First-principles data

Formula	Space group	System	lab value	Theory	Remark	Result
tetragonal lead(II,IV) oxide	-	using the r²SCAN-relaxed structure	band gap = 2.25 eV (red lead)	LC-ωPBE	-	theoretical band gap Eg 6.7 eV
half-Heusler HfPtSn	-	-	-	BEEF-vdW	-	theoretical band gap Eg 0.9 eV
rhombohedral bismuth(III) telluride	-	-	volume = 33.87 Å³/atom (diffraction)	DFT (PBEsol)	-	cell volume per atom 34 Å3/atom
rock salt potassium hydride	-	-	a = 5.7 Å (B1)	LAK	-	a-axis lattice constant 5.605 Å
mullite-type Bi₂Ga₄O₉	-	-	-	HSE06+D3	-	aggregate shear modulus 59.7 GPa; polycrystalline Young's modulus E 151 GPa; effective isotropic Poisson ratio 0.264; elastic constant C11 144 GPa; elastic constant C12 78.3 GPa; elastic constant C13 62.5 GPa
rock salt cobalt monoxide	Fm3̄m, cubic	-	zone-centre LO phonon = 546 cm⁻¹	vdW-DF-cx	the same as without the splitting, since it is a metal in vdW-DF-cx	highest zone-center phonon frequency with LO-TO splitting 382 cm⁻¹
green phase BaCuO₅Tm₂	-	-	volume = 13.28 Å³/atom (diffraction)	revPBE	-	cell volume per atom 14 Å3/atom
CsHoTe₃Zn	Cmcm, orthorhombic	-	-	AM05	-	ΔEf -1.1 eV/atom
monoclinic dicopper tin trisulfide	-	-	-	rVV10	-	theoretical band gap Eg 0.0 eV
andradite (Ca₃Fe₂O₁₂Si₃)	-	-	-	DFT (PBEsol)	-	theoretical smallest direct band-gap energy Eg,dir 0.92 eV
NaSc(SeO3)2	Pnma	on the r2SCAN structure	optical gap = 5.5 eV (298 K, UV-vis diffuse reflectance)	PBE0	-	theoretical band gap Eg 6.1 eV
rock-salt KCl	Fm-3m	-	shear modulus = 9.4 GPa (295 K, Voigt-Reuss-Hill average of measured elastic constants), Young's modulus = 24 GPa (single crystal, 298 K, forged), Poisson's ratio = 0.28 (298 K, adiabatic, Hill average of single-crystal elastic constants, ultrasonic), C11 = 40.5 GPa (B1, single crystal, 298 K, adiabatic), C12 = 6.6 GPa (300 K)	optB86b-vdW	-	aggregate shear modulus 10.5 GPa; polycrystalline Young's modulus E 26.7 GPa; effective isotropic Poisson ratio 0.274; elastic constant C11 49.2 GPa; elastic constant C12 4.9 GPa; elastic constant C13 4.9 GPa
rock salt barium sulphide	-	-	bulk modulus = 55.1 GPa (high-pressure X-ray diffraction)	revPBE	-	K0 38 GPa
pyrochlore yttrium dititanate	Fd3̄m, cubic	-	-	BLYP	without LO-TO splitting	top zone-centre optical mode 734 cm⁻¹
monoclinic samarium niobate	-	-	static permittivity = 17.3 (polycrystal, 95.6% dense, Hakki-Coleman microwave resonator)	hybrid DFT (HSE06)	-	ε(0) 20
Na₂OSb₂Ti₂	I4/mmm, tetragonal	-	-	optB86b-vdW	-	ΔEf -1.2 eV/atom
ferberite (iron(II) tungstate)	P2/c, monoclinic	r2SCAN+U relaxed structure	-	G0W0 from r2SCAN+U with spin-orbit coupling	-	theoretical band gap Eg 1.6 eV
skutterudite CoAs3	Im-3	on the r2SCAN structure	band gap = 0.18 eV (skutterudite, polycrystal, hot-pressed, thermal gap from resistivity)	PBE0	-	theoretical smallest direct band-gap energy Eg,dir 1.23 eV
gold trichloride	P2₁/c, monoclinic	-	a = 6.57, b = 11.04, c = 6.44 Å (X-ray cell quoted from Acta Cryst. 11, on the paper's own axes)	vdW-DF2	-	a-axis lattice constant 6.602 Å; b lattice parameter 11.376 Å; length of lattice vector c 6.819 Å; interaxial angle β 116.12 °
B2 CoTi	Pm3̄m, cubic	-	-	PBE+D3	-	Ti spin moment 0.01 μB; Co spin moment 0.90 μB
B1 potassium bromide	-	-	Debye temperature = 177 K (representative value)	hybrid DFT (HSE06)	-	Debye temperature θD 172 K
SmScO3	Pnma	-	-	HSEsol	-	aggregate shear modulus 94.1 GPa; polycrystalline Young's modulus E 242 GPa; effective isotropic Poisson ratio 0.285; elastic constant C11 332 GPa; elastic constant C12 129 GPa; elastic constant C13 141 GPa
bismuth telluride iodide	P3m1, trigonal	after r2SCAN+rVV10 structural relaxation	band gap = 0.36 eV (trigonal polar layered, optical spectroscopy)	G0W0 from r2SCAN, plus r2SCAN's shift by spin-orbit coupling	-	theoretical band gap Eg 0.7 eV
bcc tantalum metal	-	-	-	AM05	-	magnetic moment per atom 0.0 Bohr magnetons per atom